NpF₃ (P6₃/mmc)
functional: r2SCAN+rVV10
formation energy per atom: -4.1 eV per atom

Mg₂MnPCl₃ (P3m1)
functional: r2SCAN
formation energy per atom: -1.6 eV per atom

Y₂NCl₃ (P2₁/m)
functional: HSE06
formation energy per atom: -2.3 eV per atom

SrPdSi₃ (I4mm)
functional: r2SCAN
formation energy per atom: -0.5 eV per atom

CsCu2IBr2 (P21/m)
functional: r2SCAN+rVV10
formation energy per atom: -0.9 eV per atom

Ni₃TeO₆ (P1)
functional: r2SCAN+U
formation energy per atom: -1.2 eV per atom
lab value: Ni3TeO6 (R3): formation enthalpy -1265 kJ/mol, or -1.311 eV/atom (powder, 298 K, transpiration vapour pressure)

Tm₂S₃ (R3̄)
functional: r2SCAN
formation energy per atom: -2.4 eV per atom

FeVO₃ (R3̄)
functional: r2SCAN
formation energy per atom: -2.2 eV per atom

RbBa₂I₅ (Cmcm)
functional: PBE
formation energy per atom: -1.7 eV per atom

TiNi₂ZnSb₂ (P4̄m2)
functional: PBE
formation energy per atom: -0.4 eV per atom

NaCuMn₂O₆ (Cmcm)
functional: r2SCAN+rVV10
formation energy per atom: -1.7 eV per atom

K₂ThO₃ (P6₃/mcm)
functional: r2SCAN
formation energy per atom: -2.7 eV per atom